With DFT (r2SCAN), we obtain for In4AlAsSb4 (R3m) (-0.5% biaxial strain in the (0001) plane) a cell parameter a of 4.503 angstrom, a cell length c of 55.41 angstrom, a crystal density of 5.367 g cm⁻³, a mean nearest-neighbor separation of 2.713 angstrom, a shortest As–neighbor distance in the first coordination shell of 2.459 angstrom and a maximum distance from As to its first-shell neighbors of 2.720 angstrom. With HSE06+D3(BJ), we obtain for triclinic C8H12O4 (No. 2) (at 6 GPa) (remark: without LO-TO splitting) a highest phonon wavenumber at q = 0 (without LO–TO splitting) of 3672 cm-1. With SCAN, we obtain for tetragonal PbMgS2 (No. 122) (remark: doubtful: it includes the strain energy of another functional's geometry) an E_f of -1.00 eV atom⁻¹. With PET-OMat-S (machine-learned potential), we obtain for rhombohedral Cd3HgS2Se2 (No. 160) a bulk elastic modulus of 47 GPa. Calculations on orthorhombic Hf2InSi2 (No. 71) with DFT (PBEsol) yield a computed energy band gap of 0.00 eV. With SevenNet-l3i5+D3(BJ) (machine-learned potential), we obtain for monoclinic NbNO2F6 (No. 12) (remark: doubtful: it relaxed to a cell whose proportions differ from the given one's by over 8%) a bulk elastic modulus of 8 GPa. Calculations on La2YScO6 (P21/c) with hybrid DFT (HSE06) yield an average volume per atom of 14.2 Å^3/atom. With optB88-vdW, we obtain for T′-La2CuO4 (+1.6% biaxial strain in the (100) plane) a density of states within about 0.2 eV of the Fermi energy of 0.151 states/eV per atom. Calculations on triclinic AgFe2GaTe4 (No. 1) with BEEF-vdW (remark: not the ground state) yield a density of states within about 0.4 eV of the Fermi energy of 0.853 states/eV per atom, a spin polarisation near the Fermi level of -47.05 % and a maximum local spin moment of 2.876 μB. Calculations on monoclinic Cd2Hg3S2Se3 (No. 8) (-2.4% biaxial strain in the (100) plane) with DFT (r2SCAN) yield a cell parameter a of 14.29 angstrom, a unit cell dimension b of 4.193 angstrom, a cell length c of 10.25 angstrom, a crystal density of 6.852 g cm⁻³, a mean nearest-neighbor separation of 2.579 angstrom and a shortest S–neighbor distance in the first coordination shell of 2.530 angstrom. With DFT (r2SCAN), we obtain for rhombohedral Sr2PtLi (No. 160) (on the lattice of Sr2PtZn) a mean nearest-neighbor separation of 2.889 angstrom and a ⟨d⟩ from the Li site to its 3 NNs of 2.549 angstrom. With hybrid DFT (HSE06), we obtain for trigonal Mg2Sn4Se5Te (No. 156) (remark: doubtful) a computed minimum direct band gap of 0.267 eV. With HSE06+D3, we obtain for tetragonal CH4N2S (No. 113) a crystal density of 1.267 g cm⁻³, a mean nearest-neighbor separation of 1.139 angstrom, a cell length c of 5.464 angstrom and an average first-shell bond length around the S site of 1.701 angstrom. With PET-OMat-S (machine-learned potential), we obtain for cubic MnSi2 (No. 225) a lowest optical-branch frequency at the BZ center (negative for an imaginary mode) of 310.8 cm-1. With DFT (r2SCAN), we obtain for monoclinic Co2Cu4Al (No. 12) (-3% biaxial strain in the (001) plane, other dimensions held) a net magnetic moment μ of 0.37 μ_B/atom. With DFT (PBEsol), we obtain for tetragonal TaMoCo5Cu (No. 123) (remark: without LO-TO splitting) a highest phonon wavenumber at q = 0 (without LO–TO splitting) of 267 cm-1. Calculations on monoclinic Ba2BiTaO6 with DFT (PBEsol) yield an average volume per atom of 15.5 Å^3/atom. With r²SCAN+rVV10, we obtain for orthorhombic TiNiSi3 (No. 65) a density of states within about 0.2 eV of the Fermi energy of 0.259 states/eV per atom. Calculations on rhombohedral Hg4SrAs2 (No. 166) (-0.8% uniaxial strain along [11-20]) with PET-OMAD-S (machine-learned potential) yield a strain-induced change in total energy of -0.112 meV per atom and a uniaxial stress σ (positive in tension) of 0.186 GPa. With hybrid DFT (HSE06), we obtain for orthorhombic Mg5Sc3 (No. 65) a bulk elastic modulus of 48 GPa. Calculations on tetragonal AgCuInGaSe4 (No. 82) with PET-OMat-S (machine-learned potential) yield an average volume per atom of 25.6 Å^3/atom. With DFT (r2SCAN), we obtain for trigonal GeSnS2Te2 (No. 164) a density of states within about 0.2 eV of the Fermi energy of 0.336 states/eV per atom. Calculations on LiAg3HfTe4 (P-43m) with hybrid DFT (HSE06) yield a computed energy band gap of 2.41 eV. With DFT-LDA, we obtain for triclinic C8H8Fe2N8O4S2 (No. 2) (at 0.5 GPa) an average volume per atom of 10.4 Å^3/atom. In the lab, C8H8Fe2N8O4S2 (P-1) at ambient pressure shows a volume of 12.20 Å³/atom (183 K, diffraction).